Formula  Space group  System  Theory  Remark  V/N [Å3/atom]  observed
Li₅NCl₂  R3̄m  under 12 GPa  PBE  -  11  -
TiO₂  P3₂21  ε_biax = +1.5% in the (0001) plane  rigid-ion Morse (force field)  -  19  unstrained TiO2 (P42/mnm): volume = 10.41 Å³/atom (diffraction)
Ba₈Sb₄OH₂  I4/mmm  ε_biax = -2.4% in the (001) plane  PET-OMat-S (machine-learned potential)  -  34  -
InGa₃P₃As  P3m1  -  PBEsol  -  22  -
YSc₄AlN₆  Pm  -  PET-MAD-S 1.6 (machine-learned potential)  -  11  -
rock-salt CrN  -  -  PBE  not the ground state  9  volume = 8.92 Å³/atom (diffraction)
MgZnO2  Pm  -  LDA  -  12  -
Li₃Co₂CuO₆  C2/m  -  SevenNet-0 (machine-learned potential)  -  9  -
W₆ZnSiSe₆  P6̄  -  PBE  -  20  -
Hf3TiN4  Cmmm  -2% biaxial strain in the (100) plane  PBE  -  11  -
V₄MoCAs₄  P3m1  -  PBE  -  14  -
Cs₂TeSe₂  Cmc2₁  -  PET-OMAD-S (machine-learned potential)  -  36  -
HfZrNb₂O₈  Pm  -  PBE  -  13  -
Sn3PO4F3  R3  +0.5% biaxial strain in the (0001) plane  PBE  -  19  unstrained Sn3PO4F3 (R3): volume = 17.34 Å³/atom (diffraction)
Pb₆SeTe₅  P3̄m1  under uniaxial strain of +2% in the [112̄0] direction  SevenNet-l3i5 (machine-learned potential)  -  35  -
GeSiC2  P-6m2  -  PBE+D3(BJ)  -  14  -
Sr2TiTaO6  P4/mmm  -  CHGNet 0.3.0 (machine-learned potential)  -  13  -
Sn₂GeSiO₈  I4̄  -  PBEsol  -  10  -
PbSnHf₂O₆  P4/mmm  -  MACE-MPA-0 (machine-learned potential)  -  14  -
zinc-blende BN  -  -  r²SCAN  -  6  volume = 5.91 Å³/atom (diffraction)
LaMnPS  P4/nmm  under 8 GPa  PBEsol  -  17  -
CoNiSi₄  P4/mmm  -  PET-OMat-S (machine-learned potential)  -  13  -
Al2PSb  P-4m2  -  PET-OMat-S (machine-learned potential)  -  25  -
Y₃ScSi₆N₈O₆  Cm  under uniaxial strain of +0.5% in the [100] direction  PBEsol  -  12  -